Calculated properties

Crystal, Space group, Case, Method, Remark, Result, experimental value
Ga1 Ge3 Ir4 La2, P-4m2, -, r2SCAN+SOC, -, mean atomic volume 18.7 A^3/atom, -
Ca1 Ga1 Pb1 Pt2, P4/nmm, (001)-plane biaxial strain: -0.8%, r2SCAN, -, DOS within ~0.2 eV of EF 0.459 states/eV per atom; mean in-plane stress σ∥ (positive = tensile) -0.518 GPa, -
Pb3SnSeTe2S, Pmm2, -, HSE06, -, calculated band gap 0.48 eV, -
Cr1 Ni2, Pnma, -, MACE-MPA-0 (machine-learned potential), -, bulk elastic modulus 177 GPa, -
Ge1 Ta1, Fm-3m, -, MS1, -, mean atomic volume 17.5 A^3/atom, -
Ag2 Cu1 In2, C2/m, (010)-plane biaxial strain: -1.5%, LDA, -, mean atomic volume 17.2 A^3/atom, -
C1 Cl1 P1, I4mm, under 1.5 GPa, r2SCAN+D3(BJ), -, electron band mass 0.85 mₑ, -
SrHfS3, I4/mcm, -, r2SCAN, -, calculated smallest valence-to-conduction band gap at the same k-point 1.716 eV, -
Mo3 Te8 V1, Imm2, -, LDA, doubtful: it includes the strain energy of another functional's geometry, E_f -0.23 eV/atom, -
Cu2 K1 Na1 Rb2 Sb2, Pm, -, PBEsol, doubtful: it relaxed to a cell whose proportions differ from the given one's by over 8%, mean atomic volume 31.6 A^3/atom, -
In1 N1, P42/mnm, -, r2SCAN, -, mean atomic volume 16.4 A^3/atom, In1 N1 (P63mc): volume = 15.39 Å³/atom (diffraction)
Pb3Hg2Se2Te3, Immm, -, PBEsol, -, DOS within ~0.2 eV of EF 0.182 states/eV per atom, -
Al2 S1 Se1, -, "two-dimensional structure, cell parameters taken from Ga2SeS", r2SCAN, -, "mean NN distance 2.385 angstrom; thickness t measured between outermost atomic centres 4.748 angstrom; ⟨dNN⟩ (Al site, 4-fold coordination) 2.435 angstrom", -
CBrN, R3m, -, SevenNet-0+D3(BJ) (machine-learned potential), -, E_f 0.33 eV/atom, CBrN (Pmmn): formation enthalpy = 33.58 kcal/mol (298 K)
Br1 Cl2 I1 Mn2, R3m, -0.5% axial strain in the [0001] direction, rev-vdW-DF2, -, "mh* (harmonic average over directions) 0.670 mₑ; maximum atom-resolved spin moment 4.430 μ_B; E_strain 0.109 meV/atom; σ (uniaxial, tension positive) -0.128 GPa", -
Au2 Pb3, P63/mmc, -, r2SCAN, -, softest optical mode frequency at q = 0 (negative if unstable) 20.93 cm⁻¹, -
hexagonal LiO, P63/mmc, -, LDA, -, mean atomic volume 7.7 A^3/atom, volume = 8.47 Å³/atom (diffraction)
F6 Mg1 Zr1, P4/mmm, "+2.4% (001) biaxial strain, out-of-plane dimension fixed", r2SCAN, -, calculated smallest valence-to-conduction band gap at the same k-point 0.717 eV, -
Hf8 Zn1, I4/mmm, under 1 GPa, PBEsol, -, mean atomic volume 20.4 A^3/atom, -
Bi1 La3 Lu1 Sb3, Amm2, -, LAK, -, DOS within ~0.2 eV of EF 0.096 states/eV per atom, -
Cu1 In1 Te2, Pmn21, (001)-plane biaxial strain: -1.5%, HSE06, -, calculated band gap 0.37 eV, unstrained Cu1 In1 Te2 (I-42d): band gap = 0.95 eV
Ag1 Ge1 Pd2, P4/mmm, -, PBEsol, -, elastic stiffness coefficient c13 151.4 GPa; elastic stiffness coefficient c33 189.9 GPa; elastic stiffness coefficient c44 59.02 GPa; Poisson's ratio (Hill) 0.385; longitudinal sound speed in the polycrystalline material 4.462 km/s; aggregate shear-wave velocity VS 1.931 km/s, -
Ag1 Au2 Co1 In2, R3m, cell parameters taken from PdAu2AgIn2, r2SCAN, -, magnetic moment 0.32 μB/atom, -
Au1 Fe1 Ni2, R-3m, (0001)-plane biaxial strain: +1.5%, PBEsol, -, DOS within ~0.2 eV of EF 0.958 states/eV per atom; Fermi velocity averaged over the Fermi surface 3.437 10⁵ m/s; electron spin polarization in an energy window around EF -65.35 %; maximum atom-resolved spin moment 2.750 μ_B; E_strain 4.741 meV/atom; mean in-plane stress σ∥ (positive = tensile) 3.871 GPa, -